Simulation summary

PBE0@PBE gives an atomically thin sheet of GaSe (strained +1.5% along both in-plane axes) an electron affinity χ of 3.44 eV.

LDA gives orthorhombic Zn2MgSe3 (Imm2) an electron effective mass m* of 0.12 mₑ.

MACE-MPA-0 (machine-learned potential) predicts that cubic CuCl2 (Fm-3m) (remark: doubtful: it includes the strain energy of another functional's geometry) has a formation energy per atom of -0.17 eV atom⁻¹. As measured, CuCl2 (C2/m) has a formation enthalpy of -220 kJ/mol, or -0.76 eV/atom (298 K).

HSE03 predicts that zincblende HgS (cell parameters taken from CdS) has a calculated band gap Eg of 0.27 eV. Measurements on HgS (F-43m) find an optical gap of 0.54 eV (film, absorption edge from transmission and reflection).

PBE+D3(BJ) gives monoclinic In4S3Te3 (Cm) (biaxially strained by -3% in the (100) plane) a lattice constant a of 19.67 Å, a b-axis length of 3.913 Å, a lattice constant c of 6.808 Å, a D_calc of 5.998 g/cm³, an average nearest-neighbour interatomic distance of 2.600 Å and a smallest first-neighbour distance of sulfur of 2.442 Å.

r2SCAN predicts that Pb4C3Ge (P-4m2) (+1.5% biaxial strain in the (001) plane) (remark: doubtful) has an average DOS within approximately ±0.2 eV of the Fermi level of 0.178 states/eV per atom.

r2SCAN gives rhombohedral Sc (R-3m) (biaxially strained by +1% in the (0001) plane) an average DOS within approximately ±0.2 eV of the Fermi level of 1.793 states/eV per atom and an average Fermi velocity of 2.261 10⁵ m/s.

LDA gives tetragonal Ga4Sb2AsP (P-42m) a calculated band gap Eg of 0.00 eV.

r2SCAN gives orthorhombic GeSiO4 (Pnc2) a D_calc of 5.425 g/cm³, an average nearest-neighbour interatomic distance of 1.780 Å, a lattice constant a of 4.639 Å, a b-axis length of 4.196 Å, a lattice constant c of 5.181 Å and an average distance from the Ge site to its 6 nearest neighbors of 1.880 Å.

PBEsol predicts that monoclinic Cu4AgRh (Cm) has an atomic volume of 12.7 Å3/atom.

PBE+D3(BJ) gives γ-InSe (R3m) ([11-20] axis strained uniaxially by +2.25%) (remark: without LO-TO splitting) an ω_max(Γ) of 219 1/cm. Measurements on unstrained InSe (γ (3R), R3m) find a highest zone-centre phonon of 225 cm⁻¹ (single crystal, A1 nonpolar mode, Raman scattering).

r2SCAN predicts that tetragonal FeSrNO2 (P4/mmm) (remark: doubtful: it includes the strain energy of another functional's geometry) has a formation energy per atom of -1.39 eV atom⁻¹.

PBEsol predicts that PbHgSeTe (R3m) (at 1 GPa) has an atomic volume of 27.2 Å3/atom.

WC gives an atomically thin sheet of VHf2Se6 (strained +0.5% along both in-plane axes) an average DOS within approximately ±0.2 eV of the Fermi level of 0.545 states/eV per atom, a spin polarization ratio near the Fermi energy of 84.64 % and a maximum site-projected spin moment of 1.215 Bohr magnetons.

PBEsol gives monoclinic ReMoW2Se8 (Pm) an average DOS within approximately ±0.4 eV of the Fermi level of 0.299 states/eV per atom.

r2SCAN gives monoclinic AlInN2 (Cm) a minimum distance from In to any other atom of 2.111 Å.

PBEsol predicts that monoclinic TaLaO4 (P2/c) (uniaxial strain ∥ [001]: +1%, transverse dimensions constant) has a hole effective mass (harmonic mean over directions) of 1.871 mₑ, an energy difference ΔE with respect to the unstrained lattice of 1.124 meV per atom and a uniaxial stress (tension positive) of 2.599 GPa.

PBE gives tetragonal Zr3HfS8 (P-4m2) a calculated band gap Eg of 0.79 eV.

PBEsol predicts that an atomically thin sheet of Si has an average in-plane Young's modulus Y2D of 70.20 N/m.

GFN1-xTB (tight binding) predicts that tetragonal In5P3As2 (I-4m2) has an atomic volume of 27.1 Å3/atom.

LDA predicts that TiTaWN3 (Pm) (remark: doubtful: it includes the strain energy of another functional's geometry) has a formation energy per atom of -1.47 eV atom⁻¹.

WC gives FeSi-type RuSi an atomic volume of 13.0 Å3/atom.

PBE predicts that monoclinic Al5Cu3NiFe (Cm) has a formation energy per atom of -0.22 eV atom⁻¹.

PBEsol gives monoclinic Al5IrCo (Cm) a formation energy per atom of -0.33 eV atom⁻¹.

PBE predicts that Mn2Ni2N (Cmmm) (at 3 GPa) has a distance from Ni to its farthest first-shell neighbor of 1.922 Å and a volume change of -1.622 %.

RPBE+D3 gives an atomically thin sheet of SnZnBr6 (strained +2% along both in-plane axes) a calculated minimum direct band gap of 2.034 eV.

r2SCAN predicts that monoclinic CuTe2I (P2_1/c) has an electron effective mass m* of 0.76 mₑ.

LDA+U predicts that tetragonal NbFeBa2O6 (P4/mmm) ((001) biaxial strain, ε∥ = +3%, ε⊥ = 0) (remark: not the ground state) has a magnetic moment per atom of 0.50 μ_B/atom.

revTPSS gives monoclinic Ni2BaAs2 (C2/m) an average DOS within approximately ±0.2 eV of the Fermi level of 0.741 states/eV per atom.

PBEsol gives α-cristobalite SiO2 (P4_12_12) (+2.25% shear deformation between [110] and [001]) an electron effective mass m* of 0.54 mₑ. Measurements on SiO2 (amorphous) find an electron mass of 0.5 m_e (film, tunnelling effective mass, thermally grown thin oxide, Fowler-Nordheim tunnelling).

PBE gives monoclinic GeSn2N4 (Pm) a calculated band gap Eg of 0.52 eV.

r2SCAN+rVV10 predicts that monoclinic Sn2MoS6 (C2/m) has an average DOS within approximately ±0.2 eV of the Fermi level of 0.236 states/eV per atom, a spin polarization ratio near the Fermi energy of 36.59 % and a maximum site-projected spin moment of 1.438 Bohr magnetons.